DFT results

| Formula | Symmetry | System | measured | Theory | Remark | Result |
|---|---|---|---|---|---|---|
| V$_{3}$WRu$_{2}$ | Cmmm, No. 65 | - | - | DFT (PBEsol) | - | ΔE$_{f}$ -0.2 eV per atom |
| Pd$_{13}$Te$_{3}$ | Fd$\bar{3}$m, No. 227 | Cl$_{\mathrm{Te}}$ defect (site 2 of 2), 1 out of 6 | - | r2SCAN+SOC | - | electronic DOS in a window of about ±0.4 eV centered on the Fermi energy 0.601 states/eV per atom |
| BiAs2SbSe2Te4 | Pm | - | - | r2SCAN+D3(BJ) | - | ΔE$_{f}$ -0.1 eV per atom |
| Mn$_{3}$Cu$_{4}$Ge$_{2}$ | P$\bar{6}$2m, No. 189 | - | - | DFT (PBEsol) | - | net spin moment 1.0 μB per atom |
| Zr2VFe3 | P63/mmc | (10-10) surface, 4.3 Å film | - | r2SCAN meta-GGA | doubtful | work function Φ 3.5 eV |
| α-manganese dioxide | - | - | volume = 11.43 Å³/atom (diffraction) | PET-OMat-S (machine-learned potential) | not the ground state | atomic volume 12 Å³/atom |
| Ba$_{3}$Mg$_{2}$As$_{4}$ | C2/m, No. 12 | Rb$_{\mathrm{Ba}}$ defect (6-fold site), 1 out of 12 | - | MACE-MPA-0 (machine-learned potential) | - | energy of substitution 1.5 eV |
| iridium monoboride | - | (11$\bar{2}$0) surface slab, thickness ≈ 14 Å | - | r2SCAN meta-GGA | - | electronic DOS in a window of about ±0.2 eV centered on the Fermi energy 0.413 states/eV per atom |
| NbRhP | Pnma | - | - | HSE06 hybrid DFT | - | electronic DOS in a window of about ±0.4 eV centered on the Fermi energy 0.430 states/eV per atom |
| ScMn$_{2}$Al$_{5}$ | I4/mmm, No. 139 | (100) slab, 7.8 Å thick film | - | r2SCAN meta-GGA | - | net spin moment 0.8 μB per atom |
| NbPo$_{2}$H | R3m, No. 160 | - | - | rev-vdW-DF2 | - | m$_{e}$* 0.46 m_e |
| IrPd$_{5}$ | P$\bar{6}$m2, No. 187 | Pt$_{\mathrm{Pd}}$ defect (site 2 of 3), 1 out of 45 | - | PET-OMAD-S (machine-learned potential) | - | energy of substitution -0.1 eV |
| La$_{2}$Pd$_{3}$Si$_{3}$ | Pmmn, No. 59 | Ag$_{\mathrm{Pd}}$ defect (site 1 of 3), 1 out of 12 | - | DFT (PBEsol) | - | energy of substitution 1.2 eV |
| VMo | Pm$\bar{3}$m, No. 221 | (110) slab, 12.9 Å thick film | - | r2SCAN+rVV10 | doubtful: it includes the strain energy of another functional's geometry | surface formation energy 3.2 J m⁻² |
| Ga$_{4}$NP$_{2}$As | Cm, No. 8 | C$_{\mathrm{N}}$ defect, 1 out of 4 | - | r2SCAN meta-GGA | - | energy of substitution 1.8 eV |
| Ca$_{4}$Zn$_{3}$Cu$_{3}$Al$_{2}$ | Pm, No. 6 | - | - | DFT (PBEsol) | - | atomic volume 18 Å³/atom |
| Fe$_{5}$Si | P$\bar{3}$m1, No. 164 | (11$\bar{2}$0) slab, 7.9 Å thick film | - | HSE12s | - | theoretical band gap 0.0 eV |
| ZrCuSn | P6$_{3}$mc, No. 186 | (11$\bar{2}$0) slab, 8.8 Å thick film | - | r2SCAN meta-GGA | - | average nearest-neighbor distance ⟨d$_{NN}$⟩ 2.651 angstrom; film thickness measured between the outermost atomic centers 7.068 angstrom; smallest interatomic separation 2.566 angstrom |
| Co$_{2}$Pd$_{2}$Ni$_{3}$ | Imm2, No. 44 | - | - | r2SCAN+rVV10 | - | net spin moment 1.0 μB per atom |
| Ni3Si | Pm-3m | (311) surface, 4.2 Å film | - | DFT-LDA | - | electronic DOS in a window of about ±0.2 eV centered on the Fermi energy 1.001 states/eV per atom |
| gadolinium trihydride | P$\bar{3}$c1, No. 165 | V$_{\mathrm{H}}$[0] defect (9-fold site), 24-atom simulation cell | - | DFT (PBEsol) | doubtful | near-E$_{F}$ spin polarization -46.28 % |
| Pd$_{4}$Al | P2$_{1}$3, No. 198 | Ni$_{\mathrm{Pd}}$ defect (site 1 of 2), 3.12% Ni doping | - | DFT (PBEsol) | - | electronic DOS in a window of about ±0.4 eV centered on the Fermi energy 0.735 states/eV per atom |
| Au5Ag4 | I4/mmm | - | - | HSE06 hybrid DFT | - | theoretical band gap 0.0 eV |
| K$_{3}$NbO$_{2}$Se$_{2}$ | Fmm2, No. 42 | - | - | DFT (PBEsol) | - | atomic volume 29 Å³/atom |
| Sn2Te2Se | R-3m | - | - | rVV10 | - | lowest zone-center optical phonon frequency (negative if imaginary) 39.47 cm^-1 |
| RaCrS$_{2}$ | - | (001) surface slab, thickness: approx. 9 Å, indexing: ordered cell | - | HSEsol | - | net spin moment 1.0 μB per atom |
| Zr$_{3}$Sn | Pm$\bar{3}$m, No. 221 | - | Zr3Sn (A15, Pm-3n): band gap = 0 eV (a metal, no gap) | HSE12 | - | theoretical band gap 0.0 eV |
| Ta4Ru3Al | P4/mmm | (110) surface, 6.3 Å film | - | HSE06 hybrid DFT | doubtful: it includes the strain energy of another functional's geometry | surface formation energy 2.2 J m⁻² |
| Ti$_{3}$Mo$_{13}$ | Amm2, No. 38 | - | - | r2SCAN meta-GGA | - | cell length a 6.296 angstrom; cell length b 8.893 angstrom; cell parameter along the c axis 8.918 angstrom |
| D03 Cu$_{3}$Al | - | Cr$_{\mathrm{Cu}}$ defect (next to 4 Al and 4 Cu), 1 out of 24 | - | r2SCAN meta-GGA | doubtful | net μ$_{spin}$ per cell 3.524 Bohr magnetons |
| Tl$_{4}$Ga$_{4}$S$_{6}$TeSe | Cm, No. 8 | - | - | r2SCAN meta-GGA | - | atomic volume 25 Å³/atom |
| MgSnZn$_{2}$O$_{4}$ | Cm, No. 8 | Zn$_{\mathrm{Sn}}$[0] defect, 32-atom host supercell, chemical potentials taken from the elemental phases | - | r2SCAN+D3(BJ) | - | defect formation enthalpy ΔH$_{f}$ -1.5 eV |